First-principles data

Li2DyIn (Fm-3m) was studied in r²SCAN+rVV10, where its net magnetization equals 1.19 μ_B/atom. Within DFT (PBE), goethite (HFeO2) (uniaxially strained by +1% along [100]) is found to have a hole eff. mass (directional harmonic avg.) of 1.465 mₑ, a maximum site-projected spin moment of 3.404 μ_B, a ΔE vs. the undeformed cell of 0.394 meV per atom and an applied uniaxial stress (σ > 0 for tension) of 1.468 GPa. When unstrained HFeO2 (Pnma) is measured, the ordered moment is 3.64 μB (for Fe, 64.8 K, neutron powder diffraction). Within DFT (PBEsol), RhPtCuAl (F-43m) (under an applied pressure of 3 GPa) is found to have an a-axis lattice constant of 6.013 Å, a ρ_calc of 11.87 g/cc, an average nearest-neighbor distance ⟨dNN⟩ of 2.604 Å, a minimum first-shell coordination distance d_min of Pt of 2.604 Å, a longest Pt bond length in the first coordination shell of 2.604 Å and a volumetric strain of -1.406 %. Within GFN1-xTB (tight binding), TiS2 (P-3m1) (remark: doubtful: it relaxed to a cell whose proportions differ from the given one's by over 8%) is found to have a V/N of 17.3 A^3/atom. In the lab, it shows a volume of 18.96 Å³/atom (diffraction). ordered In0.5Ga0.5S (R3m) ((0001) plane strained biaxially by +2%, remaining dimensions unchanged) was studied in PBE+D3(BJ), where its electron band mass equals 0.15 mₑ. Within PBE0@PBE, HfSn3S8 (R-3m) (+1.5% equibiaxial strain in (0001)) is found to have a calculated energy gap of 2.26 eV. BaB2ZrO6 (R-3) (+2% biaxial strain in the (0001) plane) was studied in HSEsol, where its calculated minimum direct band gap equals 5.695 eV. Within DFT (PBEsol), Nb2Co2CuAg (Pmma) is found to have an a-axis lattice constant of 4.981 Å, a unit-cell parameter b of 4.896 Å, a lattice parameter c of 6.788 Å, a ρ_calc of 9.531 g/cc, an average nearest-neighbor distance ⟨dNN⟩ of 2.491 Å and a minimum first-shell coordination distance d_min of Ag of 2.491 Å. Within DFT (PBE), Cu12Sn2SiGe (Fmm2) (-2% biaxial strain in the (010) plane) is found to have a near-Fermi-level density of states (DOS, window half-width ≈ 0.4 eV) of 0.255 states/eV per atom and an average in-plane stress (tensile positive) of -2.884 GPa. SrBVO5 (P3121) was studied in PBE+U, where its formation energy from the elements equals -2.88 eV per atom. zinc-blende HfC (F-43m) (uniaxially strained by -1.5% along [001]) was studied in PET-OMat-S+D3(BJ) (machine-learned potential), where its ΔE vs. the undeformed cell equals 1.008 meV per atom and its applied uniaxial stress (σ > 0 for tension) equals -1.208 GPa. TiCrO2Br2 (Pmm2) (on the lattice of TiCrO2Cl2) was studied in HSEsol, where its maximum site-projected spin moment equals 2.543 μ_B. Pb3HfTi2O9 (Cmmm) (at 2 GPa) was studied in r2SCAN meta-GGA, where its longest Ti bond length in the first coordination shell equals 2.005 Å and its volumetric strain equals -1.090 %. Within BLYP+D3(BJ), ordered Ga0.6Al0.4N (R3m) (+0.75% equibiaxial strain in (0001)) is found to have an electron band mass of 0.23 mₑ. ordered CrW0.5Mo0.5N2 (P3m1) was studied in DFT (PBEsol), where its near-Fermi-level density of states (DOS, window half-width ≈ 0.4 eV) equals 0.585 states/eV per atom. Within DFT (PBEsol), CdZn5O6 (Pmm2) (+2.4% equibiaxial strain in (001)) is found to have a hole eff. mass (directional harmonic avg.) of 0.233 mₑ.